DFT results

Task: estimate the DFT (r2SCAN) result for Na5WO6 in C2/m, no. 12.
Answer: Js 0.080 T and spin polarisation P(EF) -100 %

Task: estimate the r2SCAN+U result for Ac2CuCoO6 in C2/m, no. 12.
Answer: Js 0.19 T

Task: estimate the DFT (r2SCAN) result for Ba8RhIn2 in C2/m.
Answer: Js 0.003 T and spin polarisation P(EF) 22 %

Q: What does r2SCAN+U+rVV10 give for Rb2CuVBr6 in P-3m1, no. 164?
A: The Js is 0.082 T and the spin polarisation P(EF) is 97 %.

Task: estimate the DFT (r2SCAN) result for Ti6Mn5Ga in Immm, no. 71.
Answer: Js 0.34 T and spin polarisation P(EF) -46 %

Q: What does DFT (r2SCAN) give for CeCoPH in P4/nmm?
A: The Js is 0.026 T and the spin polarisation P(EF) is -29 %.

Task: estimate the r2SCAN+rVV10 result for NaTl2PuI6 in R3, no. 146.
Answer: Js 0.14 T

Task: estimate the DFT (r2SCAN) result for AmSF in P4/nmm.
Answer: Js 1.32 T and spin polarisation P(EF) 100 %

Task: estimate the DFT (r2SCAN) result for TiCo2Ni6 in C2/m, no. 12.
Answer: Js 0.74 T and spin polarisation P(EF) -45 %

Task: estimate the DFT (r2SCAN) result for CeCrOS2 in C2/m, no. 12.
Answer: Js 0.55 T and spin polarisation P(EF) 100 %

Q: What does r2SCAN+rVV10 give for La6GeS4 in Cmcm, no. 63?
A: The Js is 0.040 T and the spin polarisation P(EF) is 8 %.

Task: estimate the DFT (r2SCAN) result for La2Y2Ru in C2/m, no. 12.
Answer: Js 0.035 T and spin polarisation P(EF) 1 %

Q: What does r2SCAN+U give for Mn8O13F3 in P1, no. 1?
A: The Js is 1.34 T and the spin polarisation P(EF) is 100 %.

Q: What does DFT (r2SCAN) give for Hf3MnFe8 in R3m?
A: The Js is 1.32 T and the spin polarisation P(EF) is 5 %.

Q: What does r2SCAN+U+rVV10 give for KCuFeCl5 in C2/c, no. 15?
A: The Js is 0.30 T.

Q: What does r2SCAN+rVV10 give for Rb2LaPuTe4 in P2/m?
A: The Js is 0.18 T.

Task: estimate the r2SCAN+rVV10 result for Rb3Ce2PaS6 in C2/m, no. 12.
Answer: Js 0.13 T and spin polarisation P(EF) 87 %

Q: What does r2SCAN+rVV10 give for RbCrTe2 in R3m, no. 160?
A: The Js is 0.29 T.

Q: What does DFT (r2SCAN) give for Fe3NiB2 in Fmm2, no. 42?
A: The Js is 1.60 T and the spin polarisation P(EF) is -43 %.

Task: estimate the r2SCAN+U result for SrV2O(PO4)2 in Pnma.
Answer: Js 0.26 T

Q: What does DFT (r2SCAN) give for NpOs2Si2 in I4/mmm?
A: The Js is 0.51 T and the spin polarisation P(EF) is 7 %.

Q: What does r2SCAN+U+rVV10 give for Tl2MnI5 in P1, no. 1?
A: The Js is 0.17 T and the spin polarisation P(EF) is 73 %.

Task: estimate the DFT (r2SCAN) result for La2Mg4CoRh in Amm2, no. 38.
Answer: Js 0.090 T and spin polarisation P(EF) -15 %

Q: What does DFT (r2SCAN) give for VCoB in Pmma?
A: The Js is 0.63 T and the spin polarisation P(EF) is 53 %.

Q: What does DFT (r2SCAN) give for Sc6CAs2 in P21/c?
A: The Js is 0.11 T and the spin polarisation P(EF) is 12 %.

As measured, Rh2MnGe (L21, Fm-3m) has a saturation moment per atom of 1.07 μB (spontaneous magnetisation at 4.2 or 5 K).
Q: What does DFT (r2SCAN) give for Rh2MnGe in P4/mmm, no. 123?
A: The Js is 1.02 T and the spin polarisation P(EF) is 32 %.

Q: What does DFT (r2SCAN) give for Ti5MnFe4 in P4/mmm, no. 123?
A: The Js is 0.039 T and the spin polarisation P(EF) is -40 %.

In the lab, Co2TiSi (Fm-3m) shows a saturation moment per atom of 0.49 μB (L2_1 Heusler, 5 K, SQUID magnetometry).
Task: estimate the DFT (r2SCAN) result for Heusler Co2TiSi.
Answer: Js 0.50 T and spin polarisation P(EF) 100 %

Q: What does DFT (r2SCAN) give for Ba12Ga6Al in C2/m, no. 12?
A: The Js is 0.004 T and the spin polarisation P(EF) is 22 %.

Q: What does DFT (r2SCAN) give for Fe4Co8GaSi3 in R-3m?
A: The Js is 1.51 T and the spin polarisation P(EF) is 100 %.

Q: What does DFT (r2SCAN) give for Y5Ru2Ga in I4/mcm, no. 140?
A: The Js is 0.017 T and the spin polarisation P(EF) is 1 %.

Task: estimate the r2SCAN+rVV10 result for KIn2UCl8 in P2/m.
Answer: Js 0.030 T